Formula & Space group & Case & Method & Remark & Calculated smallest direct gap [eV] & experimental value \\
\hline
AgSSeY & R-3m, #166 & - & HSE06 & - & 2.503 & - \\
GaAlCl4 & P21/c & - & HSE12 & - & 5.698 & - \\
LiAgC2 & P-6m2 & (11-20) surface, 5.6 Å film & LDA & - & 2.043 & - \\
InSbSeTe$_2$ & R3m, #160 & - & PBE0@PBE & - & 0.959 & - \\
Cs$_4$HgP$_2$ & R-3m, #166 & - & HSE06 & - & 1.632 & - \\
scheelite strontium tungsten oxide & - & (101)-oriented surface, film thickness 4.9 Å & HISS & - & 7.168 & - \\
Br$_2$ORb$_4$ & I4/mmm, #139 & - & HSE06 & - & 1.737 & - \\
AgTeI & C2/m & (010) surface, 4.2 Å film & LDA & - & 0.393 & - \\
PbSSeSn & Cm, #8 & (010)-oriented surface, film thickness 6.3 Å & HSE06 & - & 1.534 & - \\
Hf$_2$Se$_6$Ti & P-31m, #162 & two-dimensional crystal, 2-layer stack & MS1 & - & 0.957 & - \\
HgSbTeI & Cm & (010) surface, 4.2 Å film & r2SCAN & - & 1.946 & - \\
Sr$_2$HgAsSb & Cmc2$_1$, #36 & - & HSEsol & - & 0.380 & - \\
Ba$_2$Se$_8$Ti$_3$ & C2/m, #12 & - & HSE06 & - & 1.204 & - \\
Mg$_2$Pb$_3$S$_4$Se & R-3m, #166 & - & HSE06 & - & 1.539 & - \\
SiO2 & R32 & (10-10) surface, 4.6 Å film & r2SCAN & - & 4.452 & bulk SiO2 (P42/mnm): optical gap = 8.75 eV (single crystal, 290 K, optical absorption threshold) \\
SbSeCl & R-3m & sheet, 1 layer & TASK & - & 2.478 & - \\
BaMgS$_2$ & Pmmn, #59 & (001)-oriented surface, film thickness 9.4 Å & HISS & - & 3.630 & - \\
GaInS$_2$Se & Cmc2$_1$, #36 & two-dimensional crystal, 2-layer stack & HSEsol & - & 2.709 & - \\
CaSnO3 & Cmcm & - & HSEsol & - & 4.279 & - \\
Al$_2$AsInP$_2$ & - & (100)-oriented film, ~8 Å thick, indexed on the ordered crystal's axes, outermost As replaced by N & PBEsol & - & 0.462 & - \\
AgBaLaS$_3$ & P2$_1$/m, #11 & - & HISS+SOC & - & 2.688 & - \\
As$_2$La$_3$P & Immm, #71 & - & HSE06 & doubtful: the gap is so narrow that the bands may be crossed or inverted & 0.526 & - \\
Ga$_2$O$_7$Si$_2$ & C2/m, #12 & - & TM & - & 3.937 & - \\
La2CrO6 & C2/c & (001) surface, 16.0 Å film & HSE06 & - & 3.347 & bulk La2CrO6 (C2/c): band gap = 2.39 eV (powder, diffuse reflectance absorption edge) \\
wolframite-type gallium orthotantalate & - & - & PBEsol & - & 3.676 & - \\
TlGaSe2 & I4/mcm & (100) surface, 4.0 Å film & GW (G0W0 from PBE) & - & 2.300 & - \\
AuAlS2 & C2/c & (001) surface, 11.7 Å film & HSE12s & - & 2.784 & - \\
PbCO2Cl & C2/m & (110) surface, 4.1 Å film & HSE06 & - & 4.894 & - \\
MgZnTe2 & Pna21 & (010) surface, 4.4 Å film & HSE06 & - & 3.721 & - \\
MgSn4Te5 & R-3m & (11-20) surface, 6.6 Å film & HSE03 & - & 0.225 & - \\
GaNbO$_4$ (gallium orthoniobate) & Pnc2, #30 & (010)-oriented surface, film thickness 9.3 Å & PBEsol & - & 3.094 & - \\
Pb$_3$Se$_3$SnTe & P4mm, #99 & (110)-oriented surface, film thickness 9.4 Å & PBEsol & - & 0.169 & - \\